First-principles data

## cubic CsKPdI6 (space group F-43m)
HSE06 results
calculated band gap Eg: 0.72 eV

## tetragonal Na2CaSnTe4 (space group I-42m)
HSE06 results
calculated band gap Eg: 1.21 eV

## hexagonal KAgTe (space group P6_3/mmc)
HSE06 results
calculated band gap Eg: 1.42 eV

## cubic Ba2CdTeO6 (space group Fm-3m)
GW (G₀W₀@r2SCAN) results
calculated band gap Eg: 3.35 eV
observed: Ba2CdTeO6 (I4/m): band gap = 3.3 eV (powder, diffuse reflectance)

## tetragonal Y2MgRu2 (space group I4/mmm)
r2SCAN results
calculated band gap Eg: 0.00 eV

## hexagonal Sr2UN3Br (space group P-6m2)
HSE06 results
calculated band gap Eg: 2.07 eV

## Cs2NaAlH6 (space group Fm-3m)
DD-r2SCANH with spin-orbit coupling results
calculated band gap Eg: 4.56 eV

## hexagonal KZnP (space group P6_3/mmc)
HSE06 results
calculated band gap Eg: 1.62 eV

## demicheleite-(Cl) (BiSCl) (space group Pnma)
HSE06 results
calculated band gap Eg: 2.96 eV
observed: band gap = 1.89 eV (experimental value quoted from Springer Materials)

## trigonal NaBi3Te2 (space group P-3m1)
r2SCAN results
calculated band gap Eg: 0.70 eV

## orthorhombic LuBr2F (space group Immm)
HSE06 results
calculated band gap Eg: 5.06 eV

## monoclinic KLuHfSe4 (space group P2/m)
HSE06 results
calculated band gap Eg: 1.94 eV

## monoclinic LiGaSi2N4 (space group Pc)
r2SCAN results
calculated band gap Eg: 4.36 eV

## Cs2LiTaS4 (space group Fddd)
HSE06 results
calculated band gap Eg: 3.76 eV

## Li2ZrP2 (space group P-3m1)
HSE06+D3 results
calculated band gap Eg: 0.00 eV

## monoclinic NbSe2Br2 (space group C2/m)
DD-r2SCANH with spin-orbit coupling results
calculated band gap Eg: 2.15 eV